DFT results

crystal, space group, system, functional, remark, result, experiment
cubic AlNiFeAg, No. 216, in the RuFeNiAl lattice, DFT (PBE), -, total magnetic moment per atom 0.77 μB per atom, -
hexagonal Au₅K, No. 191, -, DFT (PBE), -, calculated energy gap 0.00 eV, -
monoclinic WNb₂CN₂, No. 8, -, DFT (PBE), -, density of states within about 0.4 eV of the Fermi energy 0.133 states/eV per atom; E − E(Amm2 ordering) 6.224 meV atom⁻¹, -
hexagonal potassium selenide, No. 194, -, DFT (PBEsol), -, mean atomic volume 30.7 Å³/atom, K2Se (Fm-3m): volume = 37.69 Å³/atom (diffraction)
gallium arsenide, -, -, DFT (r2SCAN), -, bulk modulus 72 GPa, "bulk modulus = 74.66 GPa (298 K, isothermal)"
trigonal ordered SnReS₃.₅Se₀.₅, No. 156, (0001) in-plane biaxial strain of +2%, PBE+D3(BJ), -, density of states within about 0.4 eV of the Fermi energy 0.319 states/eV per atom; strain-induced change in total energy 11.32 meV atom⁻¹; ⟨σ_∥⟩ (tension positive) 4.521 GPa, -
face-centered cubic hafnium, -, -, MACE-MPA-0 (machine-learned potential), -, "arithmetic mean of the Voigt and Reuss shear moduli 30.42 GPa; Hill Young's modulus E_H 83.56 GPa; structural energy difference ΔE relative to the hcp phase 71.31 meV atom⁻¹; Poisson's ratio (Voigt–Reuss–Hill average) 0.373; speed of sound (longitudinal, polycrystalline) 3.362 km/s; isotropic aggregate V_S 1.511 km/s", "Hf (P63/mmc): shear modulus = 54.7 GPa (298 K, ultrasonic interferometry), Young's modulus = 139 GPa (294 K), Poisson's ratio = 0.29 (298 K), longitudinal speed of sound = 3671 m/s; Hf (hcp, P63/mmc): transverse speed of sound = 2000 m/s"
klockmannite CuSe, P63/mmc, -1.5% biaxial strain in the (0001) plane, MACE-MPA-0 (machine-learned potential), -, mean atomic volume 20.1 Å³/atom, unstrained CuSe (P63/mmc): volume = 19.31 Å³/atom (diffraction)
ZnSiO3, C2/m, at 6 GPa, PET-OMAD-S (machine-learned potential), -, mean atomic volume 9.7 Å³/atom, ZnSiO3 (C2/c) at ambient pressure: volume = 11.05 Å³/atom (diffraction)
ZrTiGe2, Amm2, -, PET-OMat-S (machine-learned potential), -, mean atomic volume 17.8 Å³/atom, -
L12 Ga₃Lu, -, -, DFT (PBE), -, mean atomic volume 18.7 Å³/atom, volume = 18.11 Å³/atom (diffraction)
orthorhombic ordered Sn₀.₂₅Si₀.₇₅, No. 31, in the GeSi₃ lattice, SevenNet-0 (machine-learned potential), -, frequency of the lowest Γ-point optical mode (negative values denote imaginary frequencies) 60.75 cm^-1, -
trigonal ordered Hg₀.₅Zn₀.₅Te, No. 156, -, r2SCANh, -, calculated lowest direct band-gap energy E_dir 0.945 eV, -
SnTaSe₄, -, nanosheet, PET-OMat-S (machine-learned potential), -, formation enthalpy -0.55 eV per atom, -
rhombohedral Fe₂Mn₃O₅, No. 166, -, MACE-MPA-0 (machine-learned potential), without LO-TO splitting, highest phonon wavenumber at q = 0 (without LO–TO splitting) 479 cm^-1, -
Hf3C2, P63/mmc, at 1.5 GPa, DFT (PBEsol), -, mean atomic volume 14.8 Å³/atom, -
trigonal Cd₂MgGeO₄, No. 156, -, PBEsol+U, -, density of states within about 0.2 eV of the Fermi energy 0.113 states/eV per atom, -
AgCuAl, I4mm, -, PET-OMat-S (machine-learned potential), -, bulk modulus 107 GPa, -
trigonal ZrGeSi₂O₈, No. 143, at a pressure of 4 GPa, rigid-ion Morse (force field), -, mean atomic volume 18.3 Å³/atom, -
orthorhombic PtPd₂Fe, No. 47, -, r2SCAN+rVV10, -, formation enthalpy -0.15 eV per atom, -
rhombohedral ordered LiTa₀.₅Nb₀.₅O₃, No. 148, "under uniaxial strain of +4.5% in the [0001] direction, other dimensions fixed", HSE06@PBE, -, calculated energy gap 4.49 eV, -
monoclinic ordered W₀.₅Mo₀.₅Te₂, No. 8, at a pressure of 4 GPa, PET-OMat-S+D3(BJ) (machine-learned potential), -, mean atomic volume 22.8 Å³/atom, -
tetragonal ordered Sc₀.₆In₀.₄N, No. 139, (001) in-plane biaxial strain of -3%, PBE0, -, calculated energy gap 1.92 eV, -
2H-MoTe2, P63/mmc, +0.5% uniaxial strain along [11-20], rev-vdW-DF2, -, mean atomic volume 25.7 Å³/atom, unstrained MoTe2 (P63/mmc): volume = 24.96 Å³/atom (diffraction)